trigonal Ca2MgTe3 (space group P-3m1) / GW (G₀W₀@r²SCAN) / computed E_g^dir 3.990 eV
orthorhombic CdHg3ZnSe5 (space group Imm2), under an applied pressure of 2 GPa / HSE06 / computed E_g^dir 0.618 eV
monoclinic Cu3PSSe3 (space group Cm) / GW (G₀W₀@HSE06) / computed E_g^dir 1.198 eV
trigonal Li2Al2SeTe3 (space group P3m1), lattice parameters set to In2Al2SeTe3 values / rMS-RPBEl (remark: doubtful: the gap is so narrow that the bands may be crossed or inverted) / computed E_g^dir 0.078 eV
tetragonal AgCuAl2Se4 (space group I-42m) / evGW0@r²SCAN / computed E_g^dir 1.720 eV
RbNbSe3 (space group Cmc21), -1% biaxial strain in the (001) plane / HSE06 / computed E_g^dir 0.469 eV / strain energy 0.648 meV/atom / avg. in-plane stress (+ = tension) -0.354 GPa
monoclinic MgHg3S4 (space group C2/m) / PBEsol / computed E_g^dir 0.868 eV
orthorhombic BaCaSn2O6 (space group Imm2) / TASK / computed E_g^dir 3.244 eV
zircon-type LuVO4 (space group I41/amd) / r²SCAN+D3(BJ) / computed E_g^dir 3.316 eV; vs experiment: band gap = 3.8 eV (single crystal)
rhombohedral ThOsH6 (space group R-3m), under an applied pressure of 2 GPa / HSE06 / computed E_g^dir 3.695 eV
KLaSTe (space group R3m) / HSE06 / computed E_g^dir 2.943 eV
RbKSb2S4 (space group C2), -0.8% biaxial strain in the (001) plane / LDA / computed E_g^dir 1.696 eV
trigonal TlCdAsCl6 (space group P312) / GLLB-SC / computed E_g^dir 4.785 eV
trigonal GaAlN2 (space group P3m1) / HSE06 / computed E_g^dir 4.225 eV
tetragonal beryllium oxide (space group P42/mnm), biaxially strained by +2.4% in the (100) plane / rSCAN / computed E_g^dir 7.691 eV; vs experiment: unstrained BeO (P63mc): band gap = 10.6 eV
NaCl-type cadmium sulfide, biaxially strained by +1% in the (110) plane / HSE06 / computed E_g^dir 2.627 eV / strain energy 1.730 meV/atom / avg. in-plane stress (+ = tension) 1.356 GPa; vs experiment: unstrained CdS (P63mc): band gap = 2.58 eV (at 1.3 K)
orthorhombic Au3TaSe2Te2 (space group Cmm2), lattice parameters set to Ag3TaSe2Te2 values / r²SCANh / computed E_g^dir 1.997 eV
monoclinic CsInS2 (space group C2/c), lattice parameters set to CsGaS2 values / evGW@r²SCAN / computed E_g^dir 4.774 eV
Pb4S2SeTe (space group P4mm) / MS-PBEl / computed E_g^dir 0.752 eV
tetragonal NaCuGaBO4 (space group I-4) / HSE06 / computed E_g^dir 2.728 eV
monoclinic yttrium pyrogermanate (space group C2/m), biaxially strained by +1% in the (001) plane / evGW0@r²SCAN / computed E_g^dir 6.720 eV
rhombohedral Ti2Ge5C7 (space group R3m), +2.4% (0001) biaxial strain, out-of-plane dimension fixed / GFN1-xTB (tight binding) / computed E_g^dir 1.266 eV
tetragonal zinc titanium nitride (space group I-42d) / HSE06 / computed E_g^dir 3.699 eV
tetragonal ZnGa2SnAs4 (space group I-42m), lattice parameters set to CdGa2SnAs4 values / r²SCAN0 / computed E_g^dir 1.352 eV